Q: What does MS2 give for VTiC2 [P4/mmm]?
A: The density of states within about 0.2 eV of the Fermi level is 0.398 states/eV per atom and the mean Fermi velocity is 4.685 10⁵ m/s.

When Pt2Si (I4/mmm) is measured, the resistivity is 35.2 μΩ cm (film, 295 K, four-point probe).
Q: What does DFT (PBEsol) give for Pt2Si [I4/mmm] (at 1.5 GPa)?
A: The phonon-limited resistivity at 300 K is 4 μΩ cm.

Experimentally, SiO2 (P3121) at ambient pressure has a thermal conductivity of 6.21 W/(m K) (single crystal, in the basal plane, 300 K, TPRC recommended value from compiled measurements). Experimentally, SiO2 (amorphous, vitreous silica) at ambient pressure has a thermal conductivity of 1.4 W/(m K) (298 K). Experimentally, SiO2 (quartz, P3121) at ambient pressure has a thermal conductivity of 12.6 W/(m K) (single crystal, along c, 298 K).
Task: estimate the DFT (PBEsol) result for β-cristobalite SiO2 [I-42d] (at 2 GPa).
Answer: lowest optical phonon at the zone centre (negative if imaginary) 162.2 cm⁻¹, mean lattice thermal conductivity at 300 K 16.56 W/(m K), lattice thermal conductivity across the c axis at 300 K 17.52 W/(m K), lattice thermal conductivity along the c axis at 300 K 14.66 W/(m K) and mean lattice thermal conductivity at 300 K with a single isotope of each element 16.60 W/(m K)

Q: What does PET-OMAD-S (machine-learned potential) give for HgCd2Ca3 [P-3m1]?
A: The volume is 26 Å³ per atom.

Task: estimate the r2SCAN meta-GGA result for ordered Ga0.5Al0.5P [P3m1] (-2% isotropic strain within the (0001) plane).
Answer: energy relative to the unstrained cell 11.20 meV/atom and mean in-plane stress, positive in tension -4.449 GPa

Task: estimate the vdW-DF-C09 result for hcp Tl.
Answer: lowest optical phonon at the zone centre (negative if imaginary) 32.32 cm⁻¹

In experiments on unstrained AlN (P63mc), the volume is 10.43 Å³/atom (diffraction).
Task: estimate the PBE+D3(BJ) result for wurtzite AlN [P6_3mc] (+2% isotropic strain within the (0001) plane).
Answer: volume 11 Å³ per atom

Q: What does rev-vdW-DF2 give for Ag2CuRu [P3m1] (on the lattice of Ag2CuAl)?
A: The density of states within about 0.2 eV of the Fermi level is 0.864 states/eV per atom, the mean Fermi velocity is 3.736 10⁵ m/s and the spin polarisation near the Fermi level is -0.55 %.